Simulation summary

[r2SCAN+rVV10] monoclinic Ca₃MnAgBi₃ (Cc): maximum local moment m_max = 4.24 μB, Js = 0.00 T, energy gain of the FM state over the most stable alternative spin configuration = -32 meV per magnetic atom
[DFT-r2SCAN] orthorhombic RbFeO₂ (Pna2₁): mass per unit volume = 4.20 g/cm³, crystal binding energy relative to isolated atoms = 4.56 eV atom⁻¹
[DFT-HSE06] α-MoO₃: calculated Eg (direct) = 4.24 eV [measured: MoO3 (orthorhombic alpha-MoO3, Pnma): smallest direct gap 3.2 eV (nanostructure, diffuse reflectance spectroscopy)]
[DFT-r2SCAN] monoclinic Cu₂Fe₄S₇ (C2): cell volume per atom = 19 Å³/atom
[r2SCAN+U+rVV10] tetragonal Rb₂VCl₆ (I4/mmm): E_form = -1.8 eV atom⁻¹
[DFT-PBE] monoclinic Ni₄Ga₅ (C2/m): net spin moment = 0.0 Bohr magnetons per atom
[vdW-DF-cx] orthorhombic Ba₃CaBiI₅ (Cmmm): E_form = -1.6 eV atom⁻¹
[DFT-r2SCAN] trigonal Pb₂ThSi₂O₈ (P3): E_form = -2.7 eV atom⁻¹